Computed values

tungsten molybdenum oxide (WMoO$_{6}$) in #99 / PBEsol / a-axis length 5.304 Å / unit-cell parameter c 3.963 Å / crystal density 5.596 g/cc / average nearest-neighbour interatomic distance 1.817 Å / longest center-to-vertex distance in the Mo coordination polyhedron 1.891 Å
lithium bismuth tin oxide (LiBiSn$_{2}$O$_{6}$) in #146, at 4 GPa / PBEsol / m$_{h}$* (harmonic average over directions) 1.602 mₑ
α-PbO2-type GeO$_{2}$ / PBEsol / atomic volume 9.2 Å3/atom; vs expt.: GeO2 (P42/mnm): volume = 9.22 Å³/atom (diffraction)
cadmium zinc niobium selenide (CdZnNb$_{2}$Se$_{7}$) in #5 / PBEsol / atomic volume 26.5 Å3/atom
nickel palladium germanide (NiPd$_{3}$Ge$_{4}$) in #6, -1.2% biaxial strain in the (001) plane / MACE-MPA-0 (machine-learned potential) / ΔE vs. the undeformed cell 2.135 meV/atom / mean in-plane normal stress in the tension-positive convention -1.824 GPa
1T-SnSe$_{2}$, +0.5% uniaxial strain along [1-100] / MACE-MPA-0+D3(BJ) (machine-learned potential) / minimum optical phonon frequency ω$_{min}$ at the Γ point (imaginary modes negative) 116.5 cm⁻¹
Ni$_{3}$SeO$_{6}$ in #146, -0.5% biaxial strain in the (10-10) plane / PET-OMat-S (machine-learned potential) (remark: not the ground state) / atomic volume 10.0 Å3/atom
gallium aluminum oxide (GaAlO$_{3}$) in #31 / PBE+D3(BJ) / m$_{e}$* 0.38 mₑ
SrBi2O4, sheet / PBE+D3 / m$_{e}$* 0.78 mₑ
hafnium tantalum zirconium silicide (HfTa$_{2}$ZrSi$_{4}$) in #25 / r²SCAN / atomic volume 16.9 Å3/atom
magnesium cadmium zinc selenide (Mg$_{6}$CdZnSe$_{8}$) in #12 / HSE06@PBE / calculated E$_{g}$^dir 1.414 eV
lithium copper phosphide (LiCu$_{2}$P$_{2}$) in #139 / PBE / density of states within about 0.2 eV of the Fermi energy 0.200 states/eV per atom
neodymium vanadium oxide (Nd$_{2}$V$_{2}$O$_{7}$) in #227, -1.5% biaxial strain in the (001) plane / PBEsol / crystal density 6.579 g/cc / average nearest-neighbour interatomic distance 1.987 Å / shortest Nd–X distance (X in the first shell) 2.176 Å / longest center-to-vertex distance in the Nd coordination polyhedron 2.176 Å / perpendicular strain ε$_{⊥}$ along the (001) normal 1.354 %
Zn$_{3}$S$_{2}$Se in #156, +2.4% biaxial strain in the (11-20) plane, other dimensions held / GLLB-SC / m$_{h}$* (harmonic average over directions) 0.389 mₑ
rock salt NbC / AM05 (remark: without LO-TO splitting) / maximum zone-center phonon frequency (no LO-TO splitting) 546 cm⁻¹; vs expt.: zone-centre TO phonon = 17 THz (zone-centre optical mode, TO and LO not distinguished)
zirconium gallium carbide (Zr$_{2}$Ga$_{6}$C) in #225 / PET-OMat-S (machine-learned potential) / atomic volume 16.6 Å3/atom
Zn$_{6}$SSe$_{3}$Te$_{2}$ in #156 / PBE / atomic volume 24.9 Å3/atom
anti-ThCr2Si2-type Er$_{2}$BiO$_{2}$, at 8 GPa / PBEsol (remark: doubtful) / density of states within about 0.2 eV of the Fermi energy 2.633 states/eV per atom
CuGaSTe in #24, -0.8% biaxial strain in the (010) plane / PBE+D3(BJ) (remark: doubtful: the gap is so narrow that the bands may be inverted) / m$_{e}$* 0.06 mₑ
lead cadmium selenide (PbCdSe$_{2}$) in #156 / PBE (remark: doubtful) / m$_{e}$* 0.26 mₑ
manganese arsenide (MnAs) in #62, -0.5% biaxial strain in the (001) plane / PET-OMat-S (machine-learned potential) / atomic volume 14.1 Å3/atom
GeSiO4 in C2, on the lattice of SnSiO4 / GLLB-SC / calculated VBM–CBM gap 6.82 eV
triclinic CuWO4 in P-1 / r²SCAN / largest local magnetic moment (spin contribution) 0.685 μB; vs expt.: ordered moment = 0.67 μB (triclinic cuproscheelite, for Cu)
gallium aluminum arsenide (GaAl$_{4}$As$_{5}$) in #44 / LDA / atomic volume 22.5 Å3/atom